At the r²SCAN-L level, YHf2B6 (No. 191) shows a theoretical bandgap of 0.00 eV. According to DFT-PBEsol, kesterite-type Cu2ZnSnSe4 (remark: without LO-TO splitting) has a highest Γ-point phonon frequency of 222 cm^-1. As measured, Cu2ZnSnSe4 (I-4) has a highest zone-centre phonon of 236 cm⁻¹ (powder, Raman). According to RPA@r²SCAN, ordered Mg0.5Cd0.5O (No. 166) has a heat of formation of -2.11 eV atom⁻¹. According to HSE06+D3(BJ), CdI2-type SiS2 (+1.5% [11-20] uniaxial strain) (remark: without LO-TO splitting) has a highest Γ-point phonon frequency of 594 cm^-1. Experiment gives unstrained SiS2 (bulk chain structure of edge-sharing tetrahedra, Ibam) a highest zone-centre phonon of 630 cm⁻¹ (Raman). At the HSE12s level, TiIn3 (I4/mmm) shows a B_0 of 84 GPa. According to DFT-r2SCAN, wolframite-type ScNbO4 (No. 13) (+2% strain along [001], no Poisson relaxation) (remark: without LO-TO splitting) has a highest Γ-point phonon frequency of 806 cm^-1. At the DFT (LDA) level, SrHOI (No. 186) (P = 6 GPa) shows a lowest ω_opt(Γ) (< 0 if imaginary) of 38.97 cm^-1, a relative permittivity ε_r (electronic contribution, averaged over directions) of 4.052, a mean long-wavelength refractive index of 2.013 and a birefringence (n_e − n_o) of -0.036. At the evGW@r²SCAN level, KLaSe2 (No. 164) shows a theoretical smallest valence-to-conduction band gap at the same k-point of 4.626 eV. According to DFT-r2SCAN, Ba2MnCo3Sb4 (No. 21) (remark: doubtful: it relaxed to a cell whose proportions differ from the given one's by over 8%) has a density of electronic states g(E) within roughly 0.4 eV on either side of the Fermi level of 0.607 states/eV per atom, a spin polarization around the Fermi energy of -19.12 %, a maximum atom-resolved spin moment of 3.974 μB and an E_mix (ref. BaCo2Sb2 and BaMn2Sb2, both I4/mmm) of 28.29 meV atom⁻¹. At the r²SCAN50 level, CaB2SiO6 (No. 148) shows a theoretical smallest valence-to-conduction band gap at the same k-point of 11.67 eV. At the LDA (VWN) level, Fe3Co4Ge (No. 123) shows a magnetic moment per atom of 1.78 μ_B/atom. According to EAM (force field), MgCuAl (No. 74) (P = 5 GPa) has a mean atomic volume of 15.9 A^3/atom. At the HSE06+D3(BJ) level, SnS2 (No. 166) (+4.5% strain along [1-100], no Poisson relaxation) (remark: without LO-TO splitting) shows a highest Γ-point phonon frequency of 361 cm^-1. Experimentally, unstrained SnS2 (P-3m1) has a highest zone-centre phonon of 339 cm⁻¹ (single crystal, room-temperature far-infrared reflectivity). According to DFT-HSE06, Ga3P2Sb (No. 8) (same cell size and shape as Ga3As2Sb) has a theoretical smallest valence-to-conduction band gap at the same k-point of 0.305 eV. When Ga3P2Sb (alloy, F-43m) is measured, the band gap is 1.7 eV (film, spectroscopic ellipsometry). At the DFT-PBEsol level, AgYTe2 (No. 160) shows a C44 of -1.01 GPa. At the DFT-PBEsol level, CuHg2BS4 (No. 82) (remark: doubtful: the gap is so narrow that the bands may be inverted) shows a m_e* of 0.07 m_e. According to DFT-PBEsol, CsYIn2Cl6 (R3) has a m_e* of 1.20 m_e. At the DFT-HSE06 level, ScInGa2N4 (R-3m) (+2.4% biaxial strain in the (0001) plane, other dimensions held) (remark: doubtful: the step to a band edge, which was taken from another method's bands, may not hold here) shows a theoretical bandgap of 2.40 eV. According to DFT-HSE06, YSc2In2N5 (No. 139) has a theoretical bandgap of 1.66 eV. At the optB88-vdW level, RbFeIrAs2 (No. 119) shows a maximum atom-resolved spin moment of 0.401 μB. At the DFT-HSE06 level, TiNiGa (No. 189) (under biaxial strain of +1% in the (10-10) plane) shows a density of electronic states g(E) within roughly 0.2 eV on either side of the Fermi level of 0.312 states/eV per atom, a strain energy of 2.013 meV atom⁻¹ and a mean in-plane stress σ_∥ (positive = tensile) of 2.526 GPa. At the HSEsol level, Zn2SnO4 (No. 121) shows a theoretical bandgap of 2.61 eV. According to DFT-r2SCAN, LiNbO2 (P63/mmc) (+2% biaxial strain in the (10-10) plane) has a theoretical smallest valence-to-conduction band gap at the same k-point of 1.643 eV. According to PET-OMAD-S (machine-learned potential), In3Ga5P2As6 (No. 160) (+1.2% shear deformation between [1-100] and [0001]) has a strain energy of 0.310 meV atom⁻¹ and a shearing stress (τ) of 0.332 GPa. At the PET-OMat-S+D3(BJ) (machine-learned potential) level, Cd4Zn3S5Te2 (R3m) shows a G_Hill of 16.60 GPa, a modulus of elasticity (Hill average) of 45.18 GPa, a C11 of 74.71 GPa, a C12 of 38.91 GPa, a C13 of 39.44 GPa and a C33 of 108.7 GPa. At the DFT-PBEsol level, YScCu2O2Te2 (No. 99) shows a lowest ω_opt(Γ) (< 0 if imaginary) of 54.57 cm^-1. At the DFT-PBEsol level, NiO (R-3m) (-2.25% uniaxial strain along [11-20]) shows an average transverse strain of 0.850 %. At the rev-vdW-DF2 level, NbTi2Ru (No. 123) shows a density of electronic states g(E) within roughly 0.2 eV on either side of the Fermi level of 0.921 states/eV per atom and a ⟨v_F⟩ of 4.057 10⁵ m/s. At the DFT-r2SCAN level, Ca2ScO3Cl (No. 129) shows a crystal density of 3.221 g/cm3, a mean nearest-neighbour (NN) spacing of 2.210 angstrom, a unit cell dimension a of 3.998 angstrom, a c-axis length of 13.45 angstrom and a first-shell ⟨d⟩ at the Ca site of 2.393 angstrom. According to DFT-r2SCAN, TiNbZn2 (No. 123) (-1% [100] uniaxial strain) has a density of electronic states g(E) within roughly 0.2 eV on either side of the Fermi level of 0.617 states/eV per atom, a ⟨v_F⟩ of 4.191 10⁵ m/s, a strain energy of 0.600 meV atom⁻¹ and an axial stress under uniaxial loading (tensile positive) of -1.266 GPa. At the GAM level, Al4N3P (Cm) shows a lowest ω_opt(Γ) (< 0 if imaginary) of 165.6 cm^-1. At the vdW-DF2 level, CrGa2O4 (P-3m1) shows a density of electronic states g(E) within roughly 0.2 eV on either side of the Fermi level of 0.335 states/eV per atom, a spin polarization around the Fermi energy of 75.17 % and a maximum atom-resolved spin moment of 3.195 μB.